Simulation summary

HfNiSi4 (space group P2/c), at 6 GPa
functional: PBEsol
cell volume per atom: 14 A^3/atom

NiFe (space group C2/m)
functional: PBEsol
net magnetization: 1.6 Bohr magnetons per atom
lab value: NiFe (alloy, Fm-3m): saturation moment per atom = 1.64 μB (magnetic induction)

AgGaOTe (space group R3m), at 8 GPa
functional: LDA
electronic density of states near the Fermi level (within about 0.2 eV): 0.373 states/eV per atom

CuRhAl2 (space group P4/mmm)
functional: PET-OMat-S (machine-learned potential)
cell volume per atom: 13 A^3/atom

Mn6RuPd (space group P-6m2), +0.75% biaxial strain in the (0001) plane
functional: PBEsol
unit cell dimension a: 5.154 Å
c-axis lattice parameter: 3.964 Å
calculated density: 9.781 g/cm3
average nearest-neighbor distance ⟨d_NN⟩: 2.414 Å
minimum first-shell coordination distance d_min of Ru: 2.551 Å
distance from ruthenium to the furthest atom in its first coordination sphere: 2.580 Å

Sr3CdNb2O9 (space group P-3m1)
functional: MACE-MPA-0+D3(BJ) (machine-learned potential)
ΔH_f: -2.8 eV atom⁻¹

B1 NaI, +2.4% biaxial strain in the (110) plane
functional: PW91
cell volume per atom: 36 A^3/atom
lab value: unstrained NaI (Fm-3m): volume = 33.90 Å³/atom (diffraction)

Lu3ZrN4 (space group Pm-3m)
functional: PET-OMAD-S (machine-learned potential)
frequency of the lowest Γ-point optical mode (negative values denote imaginary frequencies): 144.5 cm^-1